First-principles data

According to optB88-vdW, Ti$_{2}$CuAg$_{3}$ [P$\bar{6}$m2] ((11$\bar{2}$0) biaxial strain, ε = +1.5%) has a DOS near E$_{F}$ (about ±0.2 eV) of 0.840 states/eV per atom, an E(ε) − E(0) of 3.606 meV atom⁻¹ and a mean in-plane normal stress in the tension-positive convention of 2.432 GPa. At the PBEsol level, In7PAs6 [R3m] (+2% uniaxial strain along [11-20]) shows a minimum optical phonon frequency ω$_{min}$ at the Γ point (imaginary modes negative) of 24.39 cm-1. According to WC, Cd$_{2}$Fe$_{3}$Si [R$\bar{3}$m] ((0001) biaxial strain, ε = +0.8%) has a net magnetic moment μ of 1.03 μB per atom. According to HSE06, Co4Rh [I4/m] (+2% biaxial strain in the (001) plane, other dimensions held) has a DOS near E$_{F}$ (about ±0.2 eV) of 0.503 states/eV per atom, a DOS spin polarization near E$_{F}$ of -53.25 %, a max. atomic spin moment m$_{s}$ of 2.121 Bohr magnetons, an E(ε) − E(0) of 9.305 meV atom⁻¹ and a mean in-plane normal stress in the tension-positive convention of 5.656 GPa. According to LDA, SrZn$_{2}$SnGe [I4mm] has a V/N of 21.1 Å^3/atom. According to LDA, InAl4P4Sb [R3m] (-3% uniaxial strain along [11-20]) has an E(ε) − E(0) of 7.107 meV atom⁻¹ and a uniaxial stress (+ tensile, − compressive) of -3.196 GPa. According to PBEsol, ZrWGe [P$\bar{6}$2m] (remark: without LO-TO splitting) has a highest Γ-point phonon frequency of 285 cm-1. At the SevenNet-l3i5 (machine-learned potential) level, ordered Sn$_{0.6}$Si$_{0.4}$ [Imm2] (uniaxial strain ∥ [010]: -0.5%) shows a minimum optical phonon frequency ω$_{min}$ at the Γ point (imaginary modes negative) of 34.37 cm-1. According to GW (G0W0 from r2SCAN), perovskite potassium zinc fluoride [Pm$\bar{3}$m] has a calculated bandgap of 7.93 eV. According to r2SCAN+rVV10, MoPt$_{2}$Se$_{4}$Te$_{2}$ [P$\bar{3}$m1] has a density of 8.598 g/cm3, an avg. NN distance r$_{NN}$ of 2.598 Å, a unit cell dimension a of 3.847 Å, a unit cell dimension c of 15.93 Å and an average Mo-site bond length (6 nearest neighbors) of 2.622 Å. According to r2SCAN, Pt$_{2}$B [P6$_{3}$/mmc] (+3.38% [0001]/[11$\bar{2}$0] shear strain) (remark: without LO-TO splitting) has a highest Γ-point phonon frequency of 522 cm-1. At the N12 level, LiRhSSe [R3m] shows a direction-averaged hole mass m$_{h}$ (harmonic mean) of 1.548 mₑ. According to LDA, VHfTaC$_{3}$ [P$\bar{3}$m1] (remark: doubtful: it includes the strain energy of another functional's geometry) has a formation enthalpy of -0.70 eV/atom. According to TASK, In5N2P2As [R3m] (+1.6% biaxial strain in the (0001) plane) has a DOS near E$_{F}$ (about ±0.2 eV) of 0.056 states/eV per atom. Measurements on MgTiO3 (R-3) find a formation enthalpy of -1570 kJ/mol, or -3.26 eV/atom (298 K, Kubaschewski's thermochemical tables). According to LDA, LiNbO3-type MgTiO3 [R3c] has a formation enthalpy of -3.22 eV/atom. At the r2SCAN+rVV10 level, orthorhombic NiGe [Pnma] (+1% uniaxial strain along [001]) shows a DOS near E$_{F}$ (about ±0.2 eV) of 0.307 states/eV per atom, an E(ε) − E(0) of 0.524 meV atom⁻¹ and a uniaxial stress (+ tensile, − compressive) of 1.189 GPa.